First-principles data

## tetragonal LiPdH2 (P4/mmm)
DFT-r2SCAN results
V/N: 7.8 Å^3/atom

## InGaTeO6 (P312)
DFT-HSE06 results
V/N: 11.4 Å^3/atom

## tetragonal ordered La3In0.5Ga0.5 (P4/mmm)
r2SCAN+rVV10 results
V/N: 30.7 Å^3/atom

## trigonal AuSb8 (P-3m1)
DFT-PBEsol results
V/N: 27.9 Å^3/atom

## C49 ZrSi2
DFT-r2SCAN results
V/N: 16.7 Å^3/atom
observed: volume = 16.79 Å³/atom (diffraction)

## rhombohedral NaNbTeS (R3m)
DFT-r2SCAN results
V/N: 21.4 Å^3/atom

## orthorhombic HoSI (Pmmn)
vdW-DF-cx results
V/N: 33.0 Å^3/atom

## rhombohedral ordered ZnSn0.5Ge0.5O3 (R3)
DFT-r2SCAN results
V/N: 10.6 Å^3/atom

## hexagonal Sc3Al3Ge2Si (P-62m)
DFT-PBEsol results
V/N: 17.2 Å^3/atom

## cubic Lu2RhIr (Fm-3m)
DFT (LDA) results
V/N: 17.6 Å^3/atom

## orthorhombic RbCuH2 (Immm)
DFT-r2SCAN results
V/N: 17.3 Å^3/atom

## chalcopyrite AgInTe2
r2SCAN+rVV10 results
V/N: 33.4 Å^3/atom
observed: volume = 33.02 Å³/atom (diffraction)

## hexagonal BaIr2 (P6/mmm)
r2SCAN+rVV10 results
V/N: 25.5 Å^3/atom

## rhombohedral Sr2AlSbO6 (R3)
DFT-HSE06 results
V/N: 13.4 Å^3/atom

## tetragonal W4Al (I4/m)
DFT-PBE results
V/N: 15.9 Å^3/atom

## tetragonal Y2VO4(PO4) (I-4m2)
DFT-r2SCAN results
V/N: 12.7 Å^3/atom

## orthorhombic ZrMnGe (Pnma)
DFT-r2SCAN results
V/N: 17.1 Å^3/atom

## cubic PaPtIn (F-43m)
DFT-r2SCAN results
V/N: 24.4 Å^3/atom

## monoclinic ordered Ga0.75Al0.25 (Cm)
r2SCAN+rVV10 results
V/N: 19.1 Å^3/atom

## tetragonal Li2MgSnTe4 (I-42m)
r2SCAN+rVV10 results
V/N: 32.1 Å^3/atom

## Li3CdO (R3m)
DFT-r2SCAN results
V/N: 13.6 Å^3/atom

## AlSn2TaO6 (R3)
DFT-HSE06 results
V/N: 17.3 Å^3/atom

## tetragonal Li4TiAl2 (I4/mmm)
DFT-r2SCAN results
V/N: 17.4 Å^3/atom

## orthorhombic NaPtGe (Pnma)
DFT-r2SCAN results
V/N: 18.2 Å^3/atom

## monoclinic GeIr2Se3 (P21)
r2SCAN+rVV10 results
V/N: 17.8 Å^3/atom

## orthorhombic CsNbWO6 (Ima2)
DFT-r2SCAN results
V/N: 15.7 Å^3/atom

## orthorhombic ordered Sn0.5Ge0.5F2 (Aem2)
rev-vdW-DF2 results
V/N: 17.1 Å^3/atom

## β-HfNI
HSE06+D3 results
V/N: 19.7 Å^3/atom

## triclinic PtSc6Cl10 (P-1)
r2SCAN+rVV10 results
V/N: 23.7 Å^3/atom

## tetragonal Y3Mg3RuCl (P4/nmm)
r2SCAN+rVV10 results
V/N: 23.9 Å^3/atom

## triclinic BeCN2 (P1)
r2SCAN+rVV10 results
V/N: 8.8 Å^3/atom

## K3LuSi2O6(OH)2 (P-1)
DFT-PBEsol results
V/N: 13.0 Å^3/atom